Computed values

HSE06 hybrid DFT run on SrBeCm2O5 (I4/mcm) finished: calculated smallest direct gap = 5.04 eV
HSE06 hybrid DFT run on silver hexathiohypodiphosphate (P-1) finished: calculated VBM–CBM gap = 2.86 eV
r2SCAN meta-GGA run on BeCo2Si (P2_1) finished: theoretical density = 6.53 g/cm³, cohesion energy = 4.79 eV atom⁻¹, electronic density of states at the Fermi level N(EF) = 0.638 per eV per atom
r2SCAN meta-GGA run on AlIr2Mn2 (R-3m) finished: cell volume per atom = 13.8 Å^3/atom
r2SCAN+rVV10 run on KZrTe2 (R3m) finished: cell volume per atom = 30.8 Å^3/atom
GGA-PBEsol run on 2H-lanthanum dibromide, compare: mixture finished: PBEsol equilibrium volume = 34.08 Å^3/atom, PBEsol formation enthalpy ΔHf at 0 K = -1.788 eV atom⁻¹, maximum local magnetic moment (PBEsol) = 0.34 Bohr magnetons; vs expt.: volume = 33.71 Å³/atom (diffraction)
r2SCAN+U run on CoO6Sr2Ti (Fm-3m) finished: theoretical density = 5.59 g/cm³, energy relative to competing phases = 38 meV atom⁻¹
GGA-PBE run on AlIr4Li2Ta (P4/mmm) finished: cell volume per atom = 13.8 Å^3/atom
GGA-PBE run on titanium dioxide (Pmmn) finished: formation enthalpy = -3.00 eV atom⁻¹; vs expt.: TiO2 (phase not stated): formation enthalpy = -224.6 kcal/mol
GGA-PBE run on Ba3EuTe4 (Pm-3m) finished: calculated VBM–CBM gap = 0.27 eV
GGA-PBE run on Gd2LiO6Ta (P2_1/c) finished: calculated smallest direct gap = 3.40 eV
r2SCAN+rVV10 run on KP2Pd4 (Cmmm) finished: magnetization M = 0.00 μB/atom
GGA-PBE run on B4SZr3 (R-3m) finished: magnetization M = 0.00 μB/atom
r2SCAN meta-GGA run on rubidium hexafluoroiridate(V) (R-3) finished: formation enthalpy = -2.15 eV atom⁻¹
r2SCAN meta-GGA run on cesium aluminate (Fd-3m) finished: theoretical density = 4.75 g/cm³, energy relative to competing phases = -175 meV atom⁻¹, cohesion energy = 5.26 eV atom⁻¹
r2SCAN meta-GGA run on Al4Ba7Ge9 (Fmm2) finished: formation enthalpy = -0.62 eV atom⁻¹
r2SCAN meta-GGA run on Ni21Be2B6 (Fm-3m) finished: theoretical density = 8.05 g/cm³, energy relative to competing phases = 33 meV atom⁻¹, cohesion energy = 5.14 eV atom⁻¹, electronic density of states at the Fermi level N(EF) = 0.66 per eV per atom
r2SCAN meta-GGA run on Dy6Nb5S16 (Cm) finished: theoretical density = 6.22 g/cm³, energy relative to competing phases = -15 meV atom⁻¹, electronic density of states at the Fermi level N(EF) = 0.08 per eV per atom
GGA-PBE run on CaCu2O2 (I4_1/amd) finished: magnetization M = 0.00 μB/atom
r2SCAN meta-GGA run on MnN5Ti4 (I4/m) finished: formation enthalpy = -1.66 eV atom⁻¹
HSE06 hybrid DFT run on PS3Tl (Immm) finished: calculated smallest direct gap = 2.66 eV
the learned potential PET-OMATPES, at its own relaxed structure and not DFT's run on Ce2Mn9Co8 (R-3m) finished: equilibrium volume predicted by a machine-learned interatomic potential = 13.87 Å^3/atom, MLIP formation energy (MLIP-relaxed structures) = -0.070 eV atom⁻¹, energy relative to competing phases from a machine-learning potential at its own optimized geometries = 111 meV atom⁻¹
HSE06 hybrid DFT run on CaF8Sc2 (C222) finished: magnetization M = 0.00 μB/atom
r2SCAN meta-GGA run on niobium oxide dichloride (P2/c) finished: calculated VBM–CBM gap = 1.12 eV